Q: What does r2SCAN+rVV10 give for CoGeNS2 (P1, #1)?
A: The volume per atom is 20.0 Å^3/atom.

Task: estimate the HSE result for Na4UO2(CO3)3 (Cc).
Answer: calculated energy gap 4.41 eV

Task: estimate the GGA-PBEsol result for TiCrGe (P-62m, #189).
Answer: ρ 6.80 g/cc, E_hull (compound itself excluded from the hull) 73 meV per atom and Fermi-level density of states 0.86 per eV per atom

Task: estimate the r²SCAN result for Li2BiIO5 (P4mm, #99).
Answer: magnetic moment 0.00 μB per atom

Q: What does r2SCAN+rVV10 give for WZn3As4 (P-1, #2)?
A: The volume per atom is 18.2 Å^3/atom.

Q: What does r²SCAN give for the (211) surface of PbPtSe (P213)?
A: The surface energy σ is 0.74 J/m².

Task: estimate the r²SCAN result for FeB2 (P21/m, #11).
Answer: volume per atom 7.5 Å^3/atom
In experiments on FeB2 (P6/mmm), the volume is 8.12 Å³/atom (diffraction).

Q: What does r2SCAN+rVV10 give for AuRhGe2S6 (P21/c, #14)?
A: The volume per atom is 20.3 Å^3/atom.

Q: What does r²SCAN give for CoPd2Te2 (Ibam)?
A: The shear modulus is 41 GPa and the modulus of elasticity in tension is 108 GPa.

Task: estimate the r²SCAN result for FeHf2ZrN5 (Cmcm, #63).
Answer: formation enthalpy -1.40 eV atom⁻¹

Q: What does r²SCAN give for Zn2ZrO4 (Pc, #7)?
A: The ρ is 5.87 g/cc and the E_hull (compound itself excluded from the hull) is 33 meV per atom.

Q: What does HSE give for LiAlW2N4 (Pnnm, #58)?
A: The calculated energy gap is 1.31 eV.

Q: What does r²SCAN give for Sr3ZrO5 (P-4n2, #118)?
A: The volume per atom is 16.1 Å^3/atom.

Task: estimate the r²SCAN result for Bi2RuO6 (P-1, #2).
Answer: incompressibility 89 GPa

Task: estimate the r²SCAN result for ZrWO2N2 (P21, #4).
Answer: magnetic moment 0.00 μB per atom

Q: What does r2SCANh give for Li2HgS2 (I4/mmm, #139)?
A: The calculated direct band gap is 4.11 eV, the ρ is 3.50 g/cc and the E_hull (compound itself excluded from the hull) is 23 meV per atom.

Q: What does r2SCAN+rVV10 give for Zr3Se5 (P-1, #2) (nonmagnetic calculation)?
A: The ρ is 5.72 g/cc, the atomisation energy per atom is 5.51 eV atom⁻¹ and the Fermi-level density of states is 0.405 per eV per atom.

Q: What does HSE give for B2SO6 (C2, #5)?
A: The formation enthalpy is -1.81 eV atom⁻¹.

Q: What does r²SCAN give for Sc2BiTe (P63/mmc, #194)?
A: The volume per atom is 26.4 Å^3/atom.

Q: What does r2SCAN+rVV10 give for TlFeTe2 (Fdd2, #43)?
A: The formation enthalpy is -0.12 eV atom⁻¹.

Q: What does r2SCAN+rVV10 give for BeGeW2Te6 (P-1, #2)?
A: The ρ is 7.42 g/cc, the E_hull (compound itself excluded from the hull) is 57 meV per atom and the atomisation energy per atom is 4.09 eV atom⁻¹.

Task: estimate the HSE result for InGeRuO6 (P-31c, #163).
Answer: calculated energy gap 2.42 eV

Task: estimate the r2SCAN+rVV10 result for BiCu(CO3)2 (P3121).
Answer: magnetic moment 0.00 μB per atom

Q: What does B3LYP give for Ca3YAlTi3O12 (Pc, #7)?
A: The calculated Eg (with SOC) is 4.68 eV, the ρ is 4.28 g/cc and the E_hull (compound itself excluded from the hull) is 35 meV per atom.

Q: What does HSE give for NaZnFeO3 (Cc, #9)?
A: The calculated direct band gap is 4.03 eV.

Q: What does HSE give for BaSnRuO5 (Pbam, #55)?
A: The maximum atomic magnetic moment μ_max is 1.15 μB, the net magnetization is 0.00 T and the energy of the lowest non-ferromagnetic order relative to the ferromagnetic state is -53 meV per magnetic atom.

Task: estimate the r²SCAN result for the NbMoAs2 (011) surface (P21/m, #11).
Answer: surface energy σ 1.38 J/m²

Task: estimate the r2SCAN+rVV10 result for the VCo (111) surface (Pm-3m, #221).
Answer: WF 3.70 eV

Task: estimate the HSE result for Na3LaOs2Si2O12 (Pn-3, #201).
Answer: magnetic moment 0.00 μB per atom

Task: estimate the r2SCAN+rVV10 result for V2O5 (P321, #150).
Answer: incompressibility 7 GPa
When V2O5 (Pmmn) is measured, the bulk modulus is 50 GPa.

Q: What does r2SCAN+rVV10 give for CoSe (P42/mnm, #136)?
A: The magnetic moment is 0.00 μB per atom.

Task: estimate the diffusion Monte Carlo on cohesion (with LDA's fixed nodes, against r2SCAN) result for CsSrI3 (Pnma).
Answer: cohesive energy correction ΔE_coh from diffusion quantum Monte Carlo 0.10 eV atom⁻¹